Crystal & Space group & Case & Method & Remark & Result & experimental value \\
\hline
barium hexafluororhodate(IV) (BaRhF₆) & R-3m, No. 166 & S atom occupying a F lattice site (SF), on 1 of 18 sublattice sites & r2SCAN meta-GGA & doubtful & total spin magnetic moment of the cell 3.993 Bohr magnetons & - \\
AuCu₂Zn & Pmmm, No. 47 & (110) facet, 17.4-Å-thick slab & DFT-LDA & - & electronic density of states near the Fermi level (within about 0.2 eV) 0.299 states/eV per atom & - \\
Mo₂Pt₅Rh₂ & C2/m, No. 12 & (100) facet, 16.5-Å-thick slab & HSE06 hybrid DFT & doubtful: it includes the strain energy of another functional's geometry & γ_surf 2.30 J m⁻² & - \\
Hf₅Pd₃ & P4/mmm, No. 123 & (110) facet, 11.4-Å-thick slab & rev-vdW-DF2 & doubtful: it includes the strain energy of another functional's geometry & γ_surf 1.97 J m⁻² & - \\
CaCuS₃Sc & Cmcm, No. 63 & Sb atom occupying a S lattice site (SbS) (5-fold site), on 1 of 18 sublattice sites & HSE06 hybrid DFT & - & calculated largest energy gap near the Fermi level 1.107 eV; calculated energy gap between occupied and unoccupied states 0.000 eV & - \\
Al₂BaPt & R3m, No. 160 & (11-20) facet, 4.4-Å-thick slab & DFT (PBEsol) & - & γ_surf 0.99 J m⁻² & - \\
Ir₁₁La₆PdSb₉Sc₃ & C222, No. 21 & - & HSE12s & - & electronic density of states near the Fermi level (within about 0.4 eV) 0.443 states/eV per atom & - \\
MnO₈Sb₂V & Cmmm, No. 65 & - & SevenNet-l3i5 (machine-learned potential) & - & arithmetic mean of the Voigt and Reuss shear moduli 70.22 GPa; isotropic Young's modulus in the Voigt–Reuss–Hill (VRH) scheme 184.6 GPa; Voigt-Reuss-Hill Poisson ratio ν_VRH 0.314; speed of sound (longitudinal, polycrystalline) 6.768 km s⁻¹; transverse sound velocity v_t of the polycrystalline aggregate 3.524 km s⁻¹; Debye characteristic temperature from elastic data 517.4 K & - \\
F₆PdSr & R-3, No. 148 & neutral H interstitial (Hᵢ), 32-atom cell, chemical potentials of the pure elements & N12 & doubtful: it includes the strain energy of another functional's geometry & defect formation enthalpy ΔH_f -0.88 eV & - \\
Nb₂PdSi₂ & P4/mbm, No. 127 & (100) facet, 12.8-Å-thick slab & rev-vdW-DF2 & doubtful: it includes the strain energy of another functional's geometry & γ_surf 2.58 J m⁻² & - \\
Au₆GeIn₂Sn₇Sr₄ & I-42m, No. 121 & - & PET-OMAD-S (machine-learned potential) & - & maximum zone-centre vibrational frequency of the computational cell 188.2 cm⁻¹ & - \\
MnP-type PdGe & Pnma & - & PET-OMAD-S (machine-learned potential) & - & V/N 15.8 Å³ per atom & volume = 15.75 Å³/atom (diffraction) \\
CuOSSc & P4/nmm, No. 129 & (100) facet, 12.6-Å-thick slab & DFT-LDA & - & ionization potential (IP) 4.63 eV & - \\
Rh₅V₃ & Amm2, No. 38 & - & optB86b-vdW & doubtful: it includes the strain energy of another functional's geometry & heat of formation -0.37 eV per atom & - \\
Bi₂O₅Sr₂ & P2₁/m, No. 11 & Zn atom occupying a Bi lattice site (ZnBi) (site 2 of 2), on 1 of 8 sublattice sites & HSE06 hybrid DFT & - & a-axis length 7.495 Å; cell parameter along the b axis 6.126 Å; unit-cell parameter c 7.681 Å; average distance from the dopant site to its 3 nearest neighbors 1.849 Å; volumetric strain based on volume per atom -1.234 % & - \\
L10 IrNb & - & Hf atom occupying a Nb lattice site (HfNb), on 1 of 16 sublattice sites & r2SCAN meta-GGA & - & substitution energy -0.59 eV & - \\